We ran PBEsol+D3(BJ) on Ga3Al3N3As2P in P31m, no. 157 and found that its density of states within about 0.4 eV of the Fermi level is 0.105 states/eV per atom.
When MgZnO2 in P3m1 is calculated with LAK, the calculated widest gap near the Fermi level is 2.224 eV and the calculated gap between filled and empty levels is 2.224 eV. In experiments on MgZnO2 (alloy, P63mc), the band gap is 4.5 eV (film).
We ran PET-OMat-S (machine-learned potential) on InAlS3 in R3c, no. 161 and found that its shear modulus (Hill average) is 34.66 GPa, its Young's modulus (Hill average) is 90.79 GPa, its elastic constant C11 is 138.1 GPa, its elastic constant C12 is 65.75 GPa, its elastic constant C13 is 46.20 GPa and its elastic constant C33 is 127.0 GPa.
We ran DFT-PBE on a (0 1 0)-oriented IrPtSi2 surface in Pmc21, no. 26 (18.2 Å film) and found that its calculated band gap is 0.00 eV.